DFT results

* In<sub>5</sub>AlSb<sub>6</sub> in Pmm2: PBEsol volume 33.7 Å³ per atom
* D03 Fe<sub>3</sub>Ga in Fm-3m, pressurized to 2 GPa: rMS-RPBEl volume 11.8 Å³ per atom [experiment: Fe3Ga (Pm-3m) at ambient pressure: volume 12.45 Å³/atom (diffraction)]
* Cd<sub>3</sub>Zn<sub>2</sub>Se<sub>2</sub>Te<sub>3</sub> in R3m, -0.75% (0001) biaxial strain: r2SCAN energy relative to the unstrained cell 0.927 meV/atom, mean in-plane stress, positive in tension -0.670 GPa
* NbRu<sub>4</sub>Al<sub>3</sub> in Pmmm: r2SCAN electron-phonon coupling constant λ 0.275, electrons' mean free path at 300 K 10.07 nm
* BaAu<sub>3</sub>Si in R3m: r²SCAN+D4 calculated band gap 0.00 eV
* In<sub>8</sub>P<sub>3</sub>As<sub>4</sub>Sb in Pm: PBEsol volume 27.9 Å³ per atom
* RbK₂Cu₃P₂ in R-3m: r2SCAN static dielectric constant 10.3
* Mg<sub>3</sub>HfPd<sub>4</sub> in P4/mmm: PET-OMat-S (machine-learned potential) formation energy -0.72 eV per atom